Simulation summary

PBE predicts that the barium lead titanium oxide Ba$_4$PbTi$_5$O$_{15}$ (No. 123) (under uniaxial strain of -0.5% in the [110] direction) has a cell volume per atom of 13 Å3/atom.
HSE06@PBE predicts that CsCl-type IRb (No. 221) has a calculated E$_g$ of 4.5 eV. In experiments on IRb (Fm-3m), the band gap is 6.2 eV (at an uncertain temperature).
PBE predicts that C$_3$NZr$_4$ (No. 166) has a length of lattice vector a of 3.316 Å, a c of 32.42 Å, a mass per unit volume of 6.695 g cm⁻³, an average nearest-neighbor distance ⟨d$_{NN}$⟩ of 2.319 Å, a minimum first-shell distance around Zr of 2.295 Å and a maximum first-shell bond length around zirconium of 2.383 Å.
r2SCAN gives CoAg (Cmmm) a density of states at the Fermi level of 0.605 states/eV per atom, a mean Fermi velocity ⟨v$_F$⟩ of 4.650 10⁵ m/s, a spin polarization near the Fermi level of -60.21 % and a maximum atom-resolved spin moment of 2.091 Bohr magnetons.
MACE-MPA-0 (machine-learned potential) gives Hf5CN4 (R-3m) (-1.5% biaxial strain in the (0001) plane) a cell volume per atom of 12 Å3/atom.
PBE gives CuHgSBr (Pmma) an electron band mass of 0.27 mₑ.
r2SCAN gives the cesium rhenium sulfide CsReS$_4$ (No. 141) a calculated minimum direct energy gap of 1.407 eV.
TPSS gives an isolated sheet of S$_5$SeW$_3$ (remark: doubtful: it includes the strain energy of another functional's geometry) a heat of formation of -0.8 eV/atom.
PBEsol predicts that NbO$_8$ScTaY (No. 3) has an electron band mass of 2.14 mₑ.
EAM (force field) gives TaMo5 (P2/m) (+3% uniaxial strain along [010]) a cell volume per atom of 16 Å3/atom.
LDA gives the bismuth telluride Bi$_2$Te (No. 164) (+1.5% biaxial strain parallel to (0001)) (remark: doubtful) a density of states within about 0.4 eV of the Fermi energy of 0.541 states/eV per atom.
PET-OMat-S (machine-learned potential) gives the copper germanide CuGe$_2$ (No. 140) (relaxed from I4/mcm) a cell volume per atom of 16 Å3/atom.
optB88-vdW gives Pb2NCl (R-3m) a cell volume per atom of 23 Å3/atom.
r²SCAN+rVV10 gives an isolated sheet of S$_5$TeW$_3$ an electron band mass of 0.59 mₑ.
PBE predicts that the gold iodide Au$_2$I$_3$ (No. 167) has a density of states within about 0.2 eV of the Fermi energy of 0.826 states/eV per atom.
Stillinger-Weber (force field) predicts that a sheet of MoSe2 (-2% biaxial strain in its plane) (remark: without LO-TO splitting) has a highest Γ-point phonon frequency of 402 cm^-1.